Experiment gives GaSe (phase not stated) a band gap of 2.05 eV (298 K). HLE17 predicts that GaSe (gallium selenide) (No. 12) has a calculated band gap of 1.88 eV.
hybrid DFT (HSE06) predicts that GaSiSrZn$_2$ (No. 107) has an E$_{form}$ of -0.36 eV per atom.
hybrid DFT (HSE06) gives TaPt2Ni (I-4m2) a volume of 14.4 Å^3/atom.
AM05 predicts that ordered Ba$_{0.2}$Sr$_{0.8}$ (No. 166) has an E$_{form}$ of -0.04 eV per atom.
PET-MAD-S 1.6 (machine-learned potential) predicts that InNPb (No. 129) has a lowest zone-center optical phonon frequency (negative if imaginary) of -189.2 cm⁻¹.
hybrid DFT (HSE06) predicts that As$_3$AuTi$_2$ (No. 115) has an E$_{form}$ of -0.56 eV per atom.
DFT-PBEsol gives AgCCa$_2$Ir (No. 123) a bulk modulus B$_0$ of 83 GPa.
DFT-PBEsol predicts that Li2HgSnSeTe3 (Cm) (+2.4% uniaxial strain along [010]) has a lowest zone-center optical phonon frequency (negative if imaginary) of 31.35 cm⁻¹.
hybrid DFT (HSE06) gives AlSe$_3$TeTlZn (No. 1) (-1.5% biaxial strain in the (001) plane, other dimensions held) a lowest zone-center optical phonon frequency (negative if imaginary) of 57.43 cm⁻¹.
BEEF-vdW predicts that GaMoNi$_2$ (No. 123) has an E$_{form}$ of -0.18 eV per atom.
MS-PBEl predicts that SrAs2Se2S2 (P1) has an E$_{mix}$ (ref. SrAs$_2$S$_4$ and SrAs$_2$Se$_4$, both P1) of -3.271 meV per atom.
WC predicts that AsCdGaSe (No. 160) has an E$_{form}$ of -0.40 eV per atom.
PET-OMAD-S (machine-learned potential) predicts that ordered InSb$_{0.25}$P$_{0.75}$ (No. 215) has a G$_{VRH}$ of 27.65 GPa, a modulus of elasticity (Hill average) of 71.36 GPa, a frequency of the highest optical mode at Γ in the computed cell of 297.3 cm⁻¹, an E$_{mix}$ (ref. InP and InSb, both F$\bar{4}$3m) of 36.98 meV per atom, a Voigt-Reuss-Hill Poisson ratio ν$_{VRH}$ of 0.290 and an empirically estimated Vickers hardness of 4.176 GPa.
DFT (r2SCAN) gives Ag4Zn2Si2Se3S5 (P1) a lowest zone-center optical phonon frequency (negative if imaginary) of 30.27 cm⁻¹, a relative permittivity ε$_r$ (electronic contribution, averaged over directions) of 6.178 and a direction-averaged n(0) of 2.486.
Experimentally, unstrained MgTe (F-43m) has a band gap of 3.6 eV. r²SCAN+D4 predicts that MgTe (R-3m) (-2% uniaxial strain along [11-20]) has a calculated direct band gap of 2.892 eV.
rSCAN gives CuSnZr (No. 187) an electronic DOS in a window of about ±0.2 eV centered on the Fermi energy of 0.414 states/eV per atom and an energy relative to the P63mc phase of 43.97 meV per atom.
DFT-PBEsol gives Hf$_3$Nb$_5$Ru$_4$ (No. 139) (+2% uniaxial strain along [001]) a volume of 17.0 Å^3/atom.
r²SCAN+D3(BJ)+SOC gives ordered TiTa$_{0.5}$Nb$_{1.5}$ (No. 156) (on the lattice of Ti2TaW3) an electronic DOS in a window of about ±0.2 eV centered on the Fermi energy of 1.213 states/eV per atom.
PET-OMAD-S (machine-learned potential) predicts that ordered Mg$_{0.2}$Zn$_{0.8}$S (No. 82) has an E$_{form}$ of -0.94 eV per atom.
r²SCAN+SOC gives ordered LaPdZn$_{0.5}$Hg$_{0.5}$Ga$_2$ (No. 21) an electronic DOS in a window of about ±0.4 eV centered on the Fermi energy of 0.559 states/eV per atom.
HSE12s predicts that AuPd$_2$Sc$_2$Zn (No. 38) has an electronic DOS in a window of about ±0.2 eV centered on the Fermi energy of 0.403 states/eV per atom.
DFT (LDA) predicts that AgO$_2$Pd (No. 53) has an E$_{form}$ of -0.55 eV per atom.
DFT (r2SCAN) predicts that ordered AlP$_{0.5}$As$_{0.5}$ (No. 26) (+0.5% uniaxial strain along [100]) has a strain-induced change in total energy of 0.218 meV per atom and a uniaxial stress σ (positive in tension) of 0.639 GPa.
SCAN+rVV10 predicts that Mo3AsP2 (P-62c) has an E$_{form}$ of -0.51 eV per atom.